{"compound": "Ti13Te24", "space_group": "P-1, triclinic", "method": "r2SCAN+rVV10", "mean atomic volume [A^3/atom]": 26.7}
{"compound": "Cs3TlO3", "space_group": "C2/m", "method": "r2SCAN+rVV10", "mean atomic volume [A^3/atom]": 25.1}
{"compound": "AgC4PN4F2", "space_group": "Pbcm, orthorhombic", "method": "r2SCAN", "mean atomic volume [A^3/atom]": 18.0}
{"compound": "Mg14TiCu", "space_group": "Amm2", "method": "r2SCAN", "mean atomic volume [A^3/atom]": 21.2}
{"compound": "Zr8ZnSn2", "space_group": "C2/m, monoclinic", "method": "r2SCAN", "mean atomic volume [A^3/atom]": 22.0}
{"compound": "La2Ir3Sn5", "space_group": "Cmc21, orthorhombic", "method": "r2SCAN", "mean atomic volume [A^3/atom]": 22.3}
{"compound": "Mn3Zn11", "space_group": "Immm", "method": "r2SCAN", "mean atomic volume [A^3/atom]": 14.7}
{"compound": "Zr3Ir7Si4", "space_group": "C2/m, monoclinic", "method": "r2SCAN", "mean atomic volume [A^3/atom]": 15.3}
{"compound": "In3Al5O12", "space_group": "Ia-3d, cubic", "method": "r2SCAN", "mean atomic volume [A^3/atom]": 10.4}
{"compound": "bismuth sulphide", "space_group": "R-3c, rhombohedral", "method": "r2SCAN+rVV10", "mean atomic volume [A^3/atom]": 27.4, "experiment": "Bi2S3 (Pnma): volume 25.35 Å³/atom (diffraction)"}
{"compound": "MnV3(PO4)4", "space_group": "Pm, monoclinic", "method": "r2SCAN+U", "mean atomic volume [A^3/atom]": 11.6}
{"compound": "CrPt6Sb", "space_group": "P4/mmm", "method": "r2SCAN", "mean atomic volume [A^3/atom]": 15.7}
{"compound": "BiMgF5", "space_group": "Immm, orthorhombic", "method": "r2SCAN", "mean atomic volume [A^3/atom]": 15.3}
{"compound": "W2Mo", "space_group": "P-3m1, trigonal", "method": "r2SCAN", "mean atomic volume [A^3/atom]": 15.8}
{"compound": "TiMnFeAl", "space_group": "F-43m, cubic", "method": "r2SCAN", "mean atomic volume [A^3/atom]": 13.8}
{"compound": "caesium hexafluoroaluminate", "space_group": "R-3, rhombohedral", "method": "r2SCAN", "mean atomic volume [A^3/atom]": 19.9, "experiment": "Cs3AlF6 (Fm-3m): volume 20.26 Å³/atom (diffraction)"}